Computed values

Task: estimate the optB86b-vdW result for La1 O1 Sb1 Se2 (P4/nmm).
Answer: magnetic moment 0.00 μ_B/atom

Q: What does DFT-r2SCAN give for double perovskite calcium magnesium tungstate?
A: The heat of formation is -3.01 eV/atom.

Task: estimate the DFT-r2SCAN result for a (0001)-oriented surface of Al2 Cu1 Na2 (R3̄m).
Answer: E_vac − EF 2.62 eV

Task: estimate the a fit to the RPA's screening (on r²SCAN's bands) result for As1 S2 (P2₁).
Answer: reciprocal screening length 1.24 Å⁻¹

Q: What does DFT-PBEsol give for a (101̄0)-oriented surface of 2H delafossite CuCoO₂ (spin polarisation off)?
A: The E_surf is 1.20 J/m².

Task: estimate the DFT-HSE06 result for B1 O6 Sc3 (Cmc2₁).
Answer: calculated Eg^dir 5.65 eV

Q: What does DFT-r2SCAN give for a (1 1 0)-oriented surface of Bi2 K1 Na1 O12 Ti4 (Amm2) (remark: perhaps lowered by a distortion)?
A: The E_surf is 1.02 J/m².

Q: What does r²SCAN+rVV10 give for Cl7 Te1 Zr3 (P3m1)?
A: The atomic volume is 27.7 Å3/atom.

Task: estimate the DFT-r2SCAN result for monoclinic Nb₆C₅.
Answer: atomic volume 12.2 Å3/atom
As measured, Nb6C5 (C2/m) has a volume of 12.00 Å³/atom (diffraction).

Q: What does DFT-r2SCAN give for the (101) surface of ZrRhSi (Pnma)?
A: The E_surf is 2.10 J/m².

Task: estimate the DFT-r2SCAN result for N5 Y4 Zr1 (I4/m).
Answer: atomic volume 14.0 Å3/atom

Q: What does DFT-r2SCAN give for Ga1 O3 Si1 (C2/c)?
A: The magnetic moment is 0.00 μ_B/atom.

Task: estimate the a fit to the RPA's screening (on r²SCAN's bands) result for BeCdSi2P4 (I-4).
Answer: reciprocal screening length 1.26 Å⁻¹

Q: What does DFT-r2SCAN give for N1 Sn1 Zr2 (P6₃/mmc)?
A: The volumetric mass density is 7.56 g/cm3, the energy above the convex hull of competing phases is 54 meV/atom, the cohesive energy per atom is 6.08 eV/atom and the DOS(EF) is 0.42 per eV per atom.

Q: What does DFT-PBEsol give for CaFe2O4-type NaRh₂O₄?
A: The volumetric mass density is 6.69 g/cm3 and the DOS(EF) is 0.66 per eV per atom.

Task: estimate the vdW-DF3-opt2 result for Ca1 Sb4 Te7 (P3̄m1).
Answer: heat of formation -0.36 eV/atom

Q: What does r²SCAN+rVV10 give for Ga1 Sc2 Te1 (Cmcm)?
A: The heat of formation is -1.04 eV/atom.

Task: estimate the DD-r²SCANH with spin-orbit coupling result for lutetium stannate (Fd3̄m).
Answer: calculated E_gap 5.51 eV

Q: What does DFT-r2SCAN give for AgMg15Si16O48 (Cmm2)?
A: The heat of formation is -2.73 eV/atom.

Task: estimate the DFT-HSE06 result for B1 N1 Nb2 (Cmcm).
Answer: calculated E_gap 0.00 eV

Q: What does DFT-HSE06 give for SbS (Pbcn)?
A: The calculated Eg^dir is 1.13 eV.

Q: What does r²SCAN+rVV10 give for a neutral Se vacancy in MgCd3Se4 (Pmn21)?
A: The M_tot(with vacancy) − M_tot(pristine) is 0.00 Bohr magnetons.

Q: What does r²SCAN+rVV10 give for As2 S1 Sc5 (Pnma)?
A: The bulk modulus is 98 GPa.

Q: What does DFT-r2SCAN give for a (1 1 0)-oriented surface of Ga1 O6 Y3 (Cmc2₁) (remark: on (110), O next to Y, H to O and Y)?
A: The dissociation barrier of adsorbed H₂O (r2SCAN) is 0.05 eV and the r²SCAN transition state energy for dissociative chemisorption of H₂O is -1.12 eV.